When HfTaSi2 (space group Immm) (on the lattice of TiTaSi2) is calculated with r2SCAN meta-GGA, the D(E) averaged from about 0.2 eV below to about 0.2 eV above E_F is 0.362 states/eV per atom and the average band velocity magnitude at E_F is 7.304 10⁵ m/s.

We ran DFT-LDA on rhombohedral Bi2Se3 and found that its mean atomic volume is 27 Å³ per atom. Experimentally, it has a volume of 28.38 Å³/atom (diffraction).

When NaAg2SbS4 (space group I-42m) (at 4 GPa) is calculated with HSE06@PBE, the computed band gap is 1.7 eV.

When BaSrHfTiO6 (space group F-43m) is calculated with DFT (PBEsol), the E_f is -3.3 eV atom⁻¹.

We ran Stillinger-Weber (force field) on Zn3SSeTe (space group P3m1) (+0.75% biaxial strain in the (0001) plane) and found that its energy relative to the unstrained structure is 1.579 meV atom⁻¹ and its average in-plane normal stress (+ tensile, − compressive) is 1.377 GPa.

We ran DFT (PBE) on MgZrCl3 (space group Cmcm) (remark: doubtful: a missing or small moment may come from starting with too little spin, or none) and found that its E_f is -0.9 eV atom⁻¹.

We ran PBE+D3(BJ) on TaNbW2S8 (space group Pmm2) (+3% biaxial strain in the (010) plane) and found that its energy relative to the unstrained structure is 25.77 meV atom⁻¹ and its average in-plane normal stress (+ tensile, − compressive) is 7.405 GPa.

We ran Stillinger-Weber (force field) on CdZnSe2 (space group R3m) (+3% biaxial strain in the (0001) plane, other dimensions held) and found that its softest optical mode frequency at q = 0 (negative if unstable) is 72.98 cm^-1.